{"compound": "Pd2Si", "space_group": "Fm-3m, cubic", "method": "PET-OMAD-S (machine-learned potential)", "bulk modulus B [GPa]": 174}
{"compound": "half-Heusler TaRuSb", "method": "PET-OMAD-S (machine-learned potential)", "bulk modulus B [GPa]": 192}
{"compound": "LiPdIn2", "space_group": "Fm-3m", "method": "PET-OMAD-S (machine-learned potential)", "bulk modulus B [GPa]": 78}
{"compound": "NaCl-type KBr", "system": "at a pressure of 1.5 GPa", "observed": "KBr (NaCl structure, Fm-3m) at ambient pressure: bulk modulus 14.8 GPa (298 K, adiabatic)", "method": "DFT (PBEsol)", "bulk modulus B [GPa]": 23}
{"compound": "ordered Cd0.5Zn0.5Te", "space_group": "P-4m2, tetragonal", "method": "DFT (PBEsol)", "bulk modulus B [GPa]": 46}
{"compound": "AuAl2", "space_group": "Fm-3m, cubic", "system": "in the PtAl2 lattice", "method": "PET-OMAD-S (machine-learned potential)", "bulk modulus B [GPa]": 136}
{"compound": "fcc Ag", "observed": "bulk modulus 100 GPa (approximate value)", "method": "DFT (PBEsol)", "bulk modulus B [GPa]": 119}
{"compound": "cooperite (PtS)", "method": "PET-OMAD-S (machine-learned potential)", "bulk modulus B [GPa]": 135}
{"compound": "ordered Ga0.5Al0.5Sb", "space_group": "P-4m2, tetragonal", "method": "PET-OMAD-S (machine-learned potential)", "bulk modulus B [GPa]": 48}
{"compound": "rock-salt SrS", "space_group": "Fm-3m", "system": "-1% uniaxial strain along [001]", "observed": "unstrained SrS (Fm-3m): bulk modulus 58 GPa (powder)", "method": "DFT (PBEsol)", "bulk modulus B [GPa]": 55}
{"compound": "PtCu2", "space_group": "Fd-3m, cubic", "method": "PET-OMAD-S (machine-learned potential)", "bulk modulus B [GPa]": 202}
{"compound": "NiAs-type ScTe", "space_group": "P63/mmc", "method": "PET-OMAD-S (machine-learned potential)", "bulk modulus B [GPa]": 63}
{"compound": "AlB2-type NbB2", "space_group": "P6/mmm", "method": "PET-OMAD-S (machine-learned potential)", "bulk modulus B [GPa]": 253}
{"compound": "NaCl-type SnSb", "method": "DFT (PBEsol)", "bulk modulus B [GPa]": 59}
{"compound": "rock-salt CsF", "space_group": "Fm-3m", "observed": "bulk modulus 23.89 GPa (NaCl structure, 298 K, from single-crystal elastic constants)", "method": "DFT (PBEsol)", "bulk modulus B [GPa]": 26}
{"compound": "TiWAl2", "space_group": "P4/mmm, tetragonal", "method": "PET-MAD-S 1.6 (machine-learned potential)", "bulk modulus B [GPa]": 147}
{"compound": "LaH3", "space_group": "Fm-3m", "observed": "bulk modulus 90 GPa", "method": "DFT (PBEsol)", "bulk modulus B [GPa]": 86}
{"compound": "Ge2SiC", "space_group": "P-4m2", "system": "-1.5% biaxial strain in the (001) plane", "method": "DFT (PBEsol)", "bulk modulus B [GPa]": 121}
{"compound": "HfSnC2", "space_group": "P-4m2, tetragonal", "method": "DFT (PBEsol)", "bulk modulus B [GPa]": 144}
{"compound": "Al3Ag", "space_group": "P4/mmm, tetragonal", "method": "DFT (r2SCAN)", "bulk modulus B [GPa]": 98}
{"compound": "CoNi3Si8", "space_group": "Pm-3m", "method": "DFT (PBEsol)", "bulk modulus B [GPa]": 166}
{"compound": "NbMo3N4", "space_group": "P-6m2, hexagonal", "method": "MACE-MPA-0 (machine-learned potential)", "bulk modulus B [GPa]": 394}
{"compound": "L12 Pd3Sn", "system": "in the Pd3Pb lattice", "method": "DFT (PBEsol)", "bulk modulus B [GPa]": 137}
{"compound": "ordered Sn0.375Si0.625", "space_group": "P-4m2, tetragonal", "method": "DFT (LDA)", "bulk modulus B [GPa]": 71}